Task: estimate the DFT-PBEsol result for GaIn5Rh4Ru2 (I4mm, #107) (uniaxial strain ε = +1% along [110]).
Answer: volume 16 Å³/atom

Task: estimate the DFT-HSE06 result for Mo5Nb (Cmmm, #65).
Answer: volume 16 Å³/atom

Task: estimate the BEEF-vdW result for In2TlSc3Te6 (C2/m, #12).
Answer: volume 33 Å³/atom

Q: What does PET-OMat-S (machine-learned potential) give for B4PAs2Sb (Pmm2) (+1% biaxial strain in the (100) plane)?
A: The volume is 15 Å³/atom.

Task: estimate the vdW-DF-cx result for MnMo3 (Cmmm, #65).
Answer: volume 14 Å³/atom

Measurements on unstrained PdSi (Pnma) find a volume of 14.65 Å³/atom (diffraction).
Task: estimate the optB88-vdW result for orthorhombic PdSi ((001)-plane biaxial strain: -1%).
Answer: volume 15 Å³/atom

Task: estimate the DFT (LDA) result for Ga2BiSbO8 (Cmmm).
Answer: volume 11 Å³/atom

Experimentally, RuBaO3 (R-3m) has a volume of 13.78 Å³/atom (diffraction).
Task: estimate the DFT (LDA) result for 3C-RuBaO3.
Answer: volume 12 Å³/atom

Q: What does r2SCAN+D4 give for BiCaO2I (I4mm, #107)?
A: The volume is 21 Å³/atom.

As measured, GaCuS2 (I-42d) has a volume of 18.72 Å³/atom (diffraction).
Task: estimate the MACE-MPA-0 (machine-learned potential) result for GaCuS2 (R-3m, #166).
Answer: volume 20 Å³/atom

Q: What does MS1 give for GaHg2CuS4 (I-42m, #121)?
A: The volume is 22 Å³/atom.

Task: estimate the DFT-PBEsol result for ZnPtF4 (I-4, #82).
Answer: volume 14 Å³/atom

Task: estimate the DFT-PBEsol result for Zn2CdMgS4 (P-42m, #111) ((001)-plane biaxial strain: +2%).
Answer: volume 22 Å³/atom

When unstrained SnCa3O (Pm-3m) is measured, the volume is 22.59 Å³/atom (diffraction).
Q: What does DFT-r2SCAN give for antiperovskite SnCa3O ((110)-plane biaxial strain: +0.75%)?
A: The volume is 23 Å³/atom.

Q: What does DFT-r2SCAN give for AlGa2PSb2 (Imm2, #44)?
A: The volume is 26 Å³/atom.

Q: What does PET-OMat-S (machine-learned potential) give for Rh2MnTa (P4/mmm, #123)?
A: The volume is 15 Å³/atom.

Task: estimate the r2SCAN+D4 result for InLiMg2S4 (I-42m, #121).
Answer: volume 23 Å³/atom

Q: What does BEEF-vdW give for GaIn3AsPSb2 (Cm, #8)?
A: The volume is 31 Å³/atom.

Task: estimate the MACE-MPA-0 (machine-learned potential) result for AuRb3KICl2 (Pm, #6).
Answer: volume 41 Å³/atom

Q: What does Stillinger-Weber (force field) give for Hg4SSeTe2 (P3m1, #156)?
A: The volume is 30 Å³/atom.

Q: What does DFT-PBEsol give for In2GdRbI6 (R3, #146)?
A: The volume is 46 Å³/atom.

Q: What does PET-MAD-S 1.6 (machine-learned potential) give for GaHgAg2F6 (C2/m, #12)?
A: The volume is 13 Å³/atom.

Q: What does DFT-PBEsol give for ZnCdSi2As4 (I-4, #82) ((100)-plane biaxial strain: -1%)?
A: The volume is 22 Å³/atom.

Experimentally, GaLiCs2F6 (P-3m1) has a volume of 17.20 Å³/atom (diffraction).
Task: estimate the DFT-PBEsol result for GaLiCs2F6 (Fm-3m, #225).
Answer: volume 15 Å³/atom